Simulation summary

crystal & space group & system & theory & remark & result & experiment \\
\hline
zirconium dioxide & Pca21, #29 & +1.2% [001] uniaxial strain & GGA-PBEsol & - & unit-cell parameter a 5.245 angstrom; unit cell dimension b 5.038 angstrom; unit-cell parameter c 5.134 angstrom; ρ 6.032 g/cm3; mean NN distance 2.069 angstrom; shortest center-to-vertex distance in the O coordination polyhedron 2.037 angstrom & ZrO2 (Pca21): a = 5.26, b = 5.068, c = 5.077 Å (diffraction, on the paper's own axes); unstrained ZrO2 (phase not stated): density 5.8 g/cm³ (ceramic, 298 K) \\
Co6ZrSiGe5 & P6mm, #183 & -1.5% (0001) biaxial strain & LAK & - & strain energy 6.539 meV atom⁻¹; average in-plane stress (tensile positive) -5.446 GPa & - \\
zirconium tetraiodide & P-43m, #215 & +1% (001) biaxial strain & rev-vdW-DF2 & - & strain energy 0.332 meV atom⁻¹; average in-plane stress (tensile positive) 0.118 GPa & - \\
CaAl2SnO6 & R32, #155 & - & CHGNet 0.3.0+D3(BJ) (machine-learned potential) & - & mean atomic volume 10 Å³/atom & - \\
SrPbP & P-6m2, #187 & - & GGA-PBE & - & mean atomic volume 30 Å³/atom & - \\
PdPtNi2 & P2/m, #10 & - & GGA-PBEsol & - & mean Pd-site bond distance (CN = 12) 2.629 angstrom & - \\
NiPdSi2 & P21, #4 & - & GGA-PBEsol & - & formation energy -0.4 eV per atom & - \\
Ti2SSe2Te & P-3m1, #164 & - & PBE+D3(BJ) & - & ρ 5.339 g/cm3; mean NN distance 2.545 angstrom; unit-cell parameter a 3.456 angstrom; unit-cell parameter c 24.85 angstrom; mean Ti-site bond distance (CN = 6) 2.583 angstrom & - \\
Al4P2AsSb & Cm, #8 & - & GGA-PBE & - & shortest center-to-vertex distance in the Sb coordination polyhedron 2.601 angstrom; longest Sb–neighbour distance in the first coordination sphere 2.659 angstrom & - \\
dicobalt silicide & Fm-3m, #225 & - & GGA-PBE & - & ρ 6.562 g/cm3; mean NN distance 2.289 angstrom; unit-cell parameter a 5.286 angstrom; mean Co-site bond distance (CN = 10) 2.501 angstrom & Co2Si (α (orthorhombic), Pnma): density 7.42 g/cm³ \\
PtNi3Cu2Al4 & P3m1, #156 & +0.5% (10-10) biaxial strain & PET-OMat-S (machine-learned potential) & - & strain energy 0.427 meV atom⁻¹; average in-plane stress (tensile positive) 0.987 GPa & - \\
HfSeTe & - & sheet & GGA-PBEsol & - & electron work function 4.8 eV & - \\
InBAsSb & Pmm2, #25 & - & PBE+D4 & without LO-TO splitting & highest Γ-point phonon frequency 634 cm⁻¹ & - \\
h-scandium mononitride & - & - & mBJ & - & calculated electronic band gap 1.5 eV & ScN (Fm-3m): band gap 0.9 eV \\
Sc4InB2N7 & Cm & - & SevenNet-0 (machine-learned potential) & - & mean atomic volume 12 Å³/atom & - \\
K2TaVO6 & P4/mmm & - & PET-MAD-S 1.6 (machine-learned potential) & without LO-TO splitting & highest Γ-point phonon frequency 756 cm⁻¹ & - \\